First-principles data

MS2 run on VKCs2Cl6 (space group Fm-3m, no. 225) (remark: doubtful: it includes the strain energy of another functional's geometry) finished: E_form = -1.88 eV atom⁻¹
LDA run on SrKP (space group P4/nmm, no. 129) finished: computed band gap = 1.08 eV
r2SCAN run on Ga2SbBi (space group P-4m2) finished: second-order elastic constant C44 = 34.85 GPa, Poisson's ratio νH in the Hill approximation = 0.253, aggregate compressional wave velocity VP = 3.637 km s⁻¹, transverse wave speed cT in a polycrystalline solid = 2.090 km s⁻¹, elastic-constant Debye temperature TD = 221.5 K
PET-OMat-S (machine-learned potential) run on Pt2PuSi2 (space group P4/nmm, no. 129) (remark: not the ground state) finished: mean atomic volume = 17.6 Å³/atom
PBEsol run on Al5NbTa2 (space group I4/mmm, no. 139) finished: bulk elastic modulus = 147 GPa
EAM (force field) run on Al7Ag (space group Fm-3m, no. 225) finished: aggregate compressional wave velocity VP = 5.782 km s⁻¹, transverse wave speed cT in a polycrystalline solid = 2.684 km s⁻¹, elastic-constant Debye temperature TD = 352.4 K
PBEsol run on Ba5Bi2OSe (space group P4/mmm), on the lattice of Ba5Bi2OTe finished: bulk elastic modulus = 31 GPa
PBEsol+D3(BJ) run on beta-cristobalite SiO2 (space group I-42d, no. 122) finished: computed band gap = 5.97 eV [experiment: SiO2 (hexagonal, P3121): band gap = 8.9 eV (direct)]
PBEsol run on AlAgPtCu (space group F-43m, no. 216) finished: N(E) within ~0.2 eV of EF = 0.321 states/eV per atom, average Fermi velocity = 10.62 10⁵ m/s
HSE12s run on LiTaO3 (space group R-3c), +4.5% shear strain between [0001] and [1-100] finished: computed band gap = 4.88 eV [experiment: unstrained LiTaO3 (R3c): band gap = 4.6 eV]
GFN1-xTB (tight binding) run on CSi5 (space group R32), -1% biaxial strain in the (0001) plane finished: computed band gap = 0.19 eV
HSE06 run on V2FeBaAgNaO8 (space group P3m1, no. 156), biaxial ε∥ = +1%, (0001) plane (remark: doubtful: a missing or small moment may come from starting with too little spin, or none) finished: computed band gap = 3.01 eV
LDA run on anticotunnite Mg2Ge finished: mean atomic volume = 19.4 Å³/atom
EAM (force field) run on Cu3Pt6WMo2 (space group Cmmm, no. 65) finished: mean atomic volume = 14.5 Å³/atom
r2SCAN run on arsenopyrite-type RhSb2 finished: mean atomic volume = 22.1 Å³/atom [experiment: volume = 21.58 Å³/atom (diffraction)]
r2SCAN run on Au5Mo (space group P-62m, no. 189), biaxial ε∥ = +1%, (0001) plane finished: net magnetization = 0.20 μB per atom
PBEsol run on Ag3MnSe4 (space group I-42m, no. 121), (101)-layered antiferromagnetic order finished: N(E) within ~0.4 eV of EF = 0.492 states/eV per atom, largest single-site spin moment (m_max) = 2.222 Bohr magnetons, energy relative to the FM-initialized state = 40.70 meV per Mn atom
r2SCAN run on AlCu3Pt4 (space group I4/mmm, no. 139) finished: E_form = -0.48 eV atom⁻¹
PET-OMat-S (machine-learned potential) run on Sc2Au (space group I4/mmm) finished: second-order elastic constant C44 = 46.26 GPa, Poisson's ratio νH in the Hill approximation = 0.340, aggregate compressional wave velocity VP = 3.755 km s⁻¹, transverse wave speed cT in a polycrystalline solid = 1.850 km s⁻¹, elastic-constant Debye temperature TD = 222.2 K
HSE06 run on NbMoHf (space group P3m1, no. 156) finished: N(E) within ~0.2 eV of EF = 0.652 states/eV per atom, average Fermi velocity = 5.252 10⁵ m/s
r²SCAN+rVV10 run on Mo2NbO8 (space group P-3m1, no. 164) finished: E_form = -2.34 eV atom⁻¹
PBEsol run on InPd2Zr2P (space group I-42d, no. 122), biaxial ε∥ = +2.25%, (100) plane finished: computed band gap = 0.34 eV
PBEsol run on InCdLiTe2Se (space group P1, no. 1), ordered P1 structure with 56% unlike-atom pairs finished: bulk elastic modulus = 31 GPa
r2SCAN run on Ga3HgIr4 (space group P4/mmm, no. 123) finished: N(E) within ~0.2 eV of EF = 0.377 states/eV per atom
PBEsol+DMFT run on B19 PtV (space group Pmma, no. 51), at a pressure of 10 GPa finished: largest persistent d-electron local moment in the paramagnet = 0.410 Bohr magnetons, maximum equal-time d-shell moment = 1.942 Bohr magnetons, m*/m_band = 1.429
r²SCAN+D4 run on wurtzite GaAs (space group P63mc), +5.4% shear strain between [0001] and [1-100] finished: strong-absorption onset (α = 10 μm⁻¹) = 2.420 eV, reflectance at 589 nm = 34.56 %, 589 nm refractive index = 3.839, extinction coefficient k at 589 nm = 0.228, 193 nm refractive index = 1.398, extinction coefficient k at 193 nm = 2.858 [experiment: unstrained GaAs (F-43m): refractive index = 3.6 (at 1-2 THz)]
HSE06 run on AlAgPtSc (space group F-43m, no. 216) finished: min. optical phonon freq. at Γ (imag. as negative) = 70.41 cm^-1
EAM (force field) run on Zr3Co2Cu (space group P4/mmm) finished: bulk elastic modulus = 126 GPa
PBEsol run on PdSrO3 (space group P63/mmc, no. 194) finished: CBM effective mass = 0.92 m₀
optB88-vdW run on IrFe2 (space group C2/m, no. 12) finished: N(E) within ~0.2 eV of EF = 1.152 states/eV per atom, spin polarisation of the electronic states near the Fermi level = 1.55 %, largest single-site spin moment (m_max) = 2.252 Bohr magnetons
MACE-MPA-0 (machine-learned potential) run on CrLa2MgO6 (space group R-3, no. 148), biaxial ε∥ = -0.8%, (0001) plane finished: mean atomic volume = 12.0 Å³/atom
PBEsol run on U2CoS5 (space group C2/c), +4.5% biaxial strain in the (001) plane, other dimensions held finished: net magnetization = 0.62 μB per atom